Simulation summary

## ordered BaS0.5Se0.5 (R-3m), fixed Pb2SSe cell
DFT (PBEsol) results
calculated direct gap E_g,dir: 1.353 eV

## BGaInP3 (P3m1)
WC results
calculated direct gap E_g,dir: 0.198 eV

## In2O5Zn2 (R3m)
rev-vdW-DF2 results
calculated direct gap E_g,dir: 0.849 eV

## F2NbS2 (P-1), P = 4 GPa
DD-RSH-CAM results
calculated direct gap E_g,dir: 3.402 eV

## theta-Al2O3 (C2/m), under uniaxial strain of -1% in the [010] direction
HSE06 hybrid DFT results
calculated direct gap E_g,dir: 6.948 eV
experiment: unstrained Al2O3 (hR10, R-3c): band gap 8.7 eV (ceramic, >99% purity)

## CrF6 (R-3), P = 4 GPa
DD-RSH-CAM results
calculated direct gap E_g,dir: 5.003 eV

## Mg8SSeTe6 (Pm), under uniaxial strain of +2% in the [010] direction
DFT (PBEsol) results
calculated direct gap E_g,dir: 2.303 eV

## Cd3Hg2S5 (R3m)
WC results
remark: doubtful: the gap is so narrow that the bands may be crossed or inverted
calculated direct gap E_g,dir: 0.084 eV

## SeO2 (Pmc21), +1% uniaxial strain along [010]
DD-r2SCANH results
calculated direct gap E_g,dir: 6.704 eV

## GeRb2Se4Zn (I-42m), (100) biaxial strain, ε = -3%
HSE06 hybrid DFT results
calculated direct gap E_g,dir: 3.075 eV

## Ag3AlGa2O6 (C2/m)
HISS results
calculated direct gap E_g,dir: 3.347 eV

## Ag2PtF6 (R-3), +2.25% shear strain between [1-100] and [0001]
HSE06 hybrid DFT results
remark: doubtful: it relaxed to a cell whose proportions differ from the given one's by over 8%
calculated direct gap E_g,dir: 4.429 eV
strain energy: -1.017 meV/atom
shearing stress: -0.109 GPa

## ordered Ga0.25Al0.75N (P-4m2), (100) biaxial strain, ε = +2%
evGW0@PBEsol results
calculated direct gap E_g,dir: 4.702 eV
experiment: Ga0.25Al0.75N (alloy, wurtzite, P63mc): band gap 5.25 eV (film, 300 K, deep-UV photoluminescence)

## Ga3K3S2SeTe3 (P1)
HSE06+D3(BJ) results
remark: doubtful
calculated direct gap E_g,dir: 1.054 eV

## BiNaS2 (I4_1/amd)
HSE06 hybrid DFT results
calculated direct gap E_g,dir: 1.301 eV
experiment: BiNaS2 (alloy, Fm-3m): band gap 1.4 eV (nanostructure, optical absorption)

## AlGaMgO4 (R3m), fixed MgInAlO4 cell
AM05 results
calculated direct gap E_g,dir: 2.320 eV

## AgIn2LiSe4 (I-4), fixed NaLiIn2Se4 cell
DFT (PBEsol) results
calculated direct gap E_g,dir: 0.598 eV

## Lu3AuO6 (P-1)
r2SCAN+rVV10 results
calculated direct gap E_g,dir: 2.337 eV

## AsP7Sr5 (Cm)
GW (G0W0@r2SCAN) results
calculated direct gap E_g,dir: 2.080 eV

## BeC2 (P42/mnm)
HSE06 hybrid DFT results
calculated direct gap E_g,dir: 2.963 eV

## Cl6Na2RbRh (R3)
DFT (PBEsol) results
calculated direct gap E_g,dir: 1.833 eV

## Al2N4ScY (P2/m), (001) biaxial strain, ε = +2.4%
evGW0@r2SCAN results
calculated direct gap E_g,dir: 1.933 eV

## AsCaLaS (R3m)
DD-RSH-CAM+SOC results
calculated direct gap E_g,dir: 1.728 eV

## AuRbSeTe2 (C2/c)
r2SCAN meta-GGA results
calculated direct gap E_g,dir: 0.895 eV

## Ga4AlBN6 (R3), at 6 GPa
r2SCAN meta-GGA results
calculated direct gap E_g,dir: 3.384 eV

## Al2Li2Se3Te (C2)
r2SCAN meta-GGA results
calculated direct gap E_g,dir: 3.140 eV

## CaAg2Te2 (P-3m1)
LDA (VWN) results
calculated direct gap E_g,dir: 0.713 eV

## Ag2SnGeBr6 (R3)
HSE06 hybrid DFT results
calculated direct gap E_g,dir: 2.709 eV

## Bi2F8Hg (C2/m)
WC results
remark: doubtful: it relaxed to a cell whose proportions differ from the given one's by over 8%
calculated direct gap E_g,dir: 3.679 eV

## MgO (Fm-3m), under +4.5% shear between [001] and [110]
MVS results
calculated direct gap E_g,dir: 5.777 eV
experiment: unstrained MgO (magnesia, Fm-3m): band gap 7.8 eV

## AsClSe (C2/m)
optB88-vdW results
calculated direct gap E_g,dir: 1.398 eV

## Al3InP3Sb (Pmm2), (001) biaxial strain, ε = +3%
DFT-LDA results
calculated direct gap E_g,dir: 0.909 eV